Simulation summary

compound & space group & system & theory & total magnetic moment per atom [Bohr magnetons per atom] & experiment \\
\hline
CrO & P42/mmc & -2.4% biaxial strain in the (001) plane, other dimensions held & PBEsol & 0.00 & - \\
RhFeNi2O6 & R3 & R3 order with 100% unlike pairs & vdW-DF2 & 0.30 & - \\
SrFeSn₃ & I4mm & - & r2SCAN & 0.37 & - \\
CrCu₅ & Cmmm & keeping the CrNi₅ lattice & PBEsol & 0.56 & - \\
CoNi₂Rh₃Al₆ & Pm & - & r2SCAN & 0.09 & - \\
CoAgAu5 & R3m & spins alternating (11-20) planes & v2-sregTM & 0.00 & - \\
CsScMnCl₆ & P312 & keeping the CsScMnBr₆ lattice & HSE06 & 0.56 & - \\
ZrTaCoSi₂ & I4̄m2 & - & mBEEF & 0.40 & - \\
CdCr₂VO₆ & R3 & R3 ordering, 100% unlike pairs & PBEsol & 0.70 & - \\
UIr & P2₁/c & uniaxial strain ε = +1.5% along [010] & PBEsol & 0.64 & unstrained UIr (P21/c): saturation moment per atom 0.25 μB (2 K, magnetisation along the easy axis) \\
Y₂V₂O₇ & Fd3̄m & biaxially strained by +2.25% in the (111) plane & r2SCAN & 0.18 & - \\
CrPt₆Tl & P4/mmm & - & OFR2 & 0.32 & - \\